formula; symmetry; system; functional; calculated smallest direct band-gap energy E_g,dir [eV]; experiment
monoclinic CrCl3 (chromium(III) chloride); C2/m; geometry from r2SCAN+U with rVV10 dispersion; G₀W₀@r²SCAN; 4.14; optical gap 3.1 eV (monoclinic layered, optical transmission)
chalcopyrite zinc silicon phosphide; -; -; GGA-PBEsol; 1.16; smallest direct gap 3.03 eV (80 K, thermoreflection)
CaO (calcium oxide); -; -; SCAN; 4.56; smallest direct gap 6.88 eV (NaCl structure, 2 K, at X)
rhombohedral Na3Li(SO4)2·6H2O; R3c; -; rVV10; 4.93; -
monoclinic Ti3O5(OH)2 (hydrogen trititanate); C2/m; geometry from r2SCAN plus rVV10 nonlocal correlation; r²SCANh; 4.49; Ti3O5(OH)2 (layered trititanate, C2/m): band gap 3.65 eV (nanostructure, UV-vis diffuse reflectance)
cubic Ba2ZnWO6 (barium zinc tungstate); Fm-3m; at the r2SCAN geometry; LAK; 3.73; -
monoclinic CdP4 (cadmium tetraphosphide); P21/c; -; vdW-DF-cx; 0.39; band gap 0.91 eV
defect chalcopyrite zinc gallium selenide; -; -; GGA-PBE; 1.39; band gap 2.47 eV (powder, 295 K, diffuse reflectance)
kalininite (zinc thiochromite); -; -; RPBE; 1.17; -
sulvanite-type copper niobium selenide; -; at the r2SCAN geometry; HISS; 3.01; smallest direct gap 2.45 eV (powder, optical absorption)
gamma-Ge3N4; Fd-3m; on the r2SCAN structure; r²SCAN0; 4.52; -
wulfenite (lead molybdate); I41/a; at the r2SCAN geometry; PBE0; 4.60; -
olivine-type Mg2GeSe4; -; at the r2SCAN geometry; G₀W₀@PBE; 2.92; band gap 2.02 eV (orthorhombic, single crystal)
Na2ZnSn2S6; Fdd2; on the r2SCAN+rVV10 structure; evGW0; 3.63; band gap 2.71 eV (orthorhombic)
monoclinic CaSnSiO5; C2/c; -; r²SCAN0; 6.87; -
tetragonal Zn3P2S8; P-4n2; at the r2SCAN geometry; QSGW; 4.70; band gap 3.12 eV (optical)